Simulation summary

crystal & space group & system & theory & result & experimental value \\
\hline
Cu1 Se8 Ti4 & P$\bar{3}$m1 & - & DFT-PBEsol & volume 19.6 Å³ per atom & - \\
rhombohedral Mn$_{5}$Al$_{8}$ & - & - & DFT (r2SCAN) & volume 14.5 Å³ per atom & - \\
CuZnCr4Se8 & F-43m & - & DFT (r2SCAN) & formation energy -0.78 eV per atom & - \\
Er1 Mn1 Si1 & Pnma & - & DFT (r2SCAN) & shear modulus 61 GPa; Young's modulus 149 GPa & - \\
orthorhombic nickel monogermanide & Pnma & (210) surface plane, without spin polarization & DFT (r2SCAN) & surface energy 1.44 J/m² & - \\
GaAl2N3 & Cm & - & hybrid DFT (HSE06) & computed least direct gap 4.68 eV & GaAl2N3 (alloy, P63mc): band gap 4.87 eV (film, optical transmittance and reflectance) \\
GdNiSi2 & Cmcm & - & DFT (r2SCAN) & net magnetic moment 0.00 μB per atom & - \\
Br4 Ca1 K2 & Pbam & - & DFT (r2SCAN) & volume 34.7 Å³ per atom & - \\
ZnTe (zinc telluride) & F$\bar{4}$3m & - & DFT (r2SCAN) & net magnetic moment 0.00 μB per atom & - \\
Ag1 Cr3 O8 & C2/m & - & r2SCAN+U & shear modulus 29 GPa; Young's modulus 74 GPa & - \\
LiNbO$_{2}$ (lithium niobite) & P6$_{3}$/mmc & - & G0W0 with spin-orbit coupling & computed band gap 2.38 eV & - \\
InAlBi2 & I-42d & - & the relaxation of a second structure type (r2SCAN+rVV10) & computed change of the functional's gap to the α-NaFeO2-type form 0.00 eV; change of volume to the α-NaFeO2-type form -19.4 % & - \\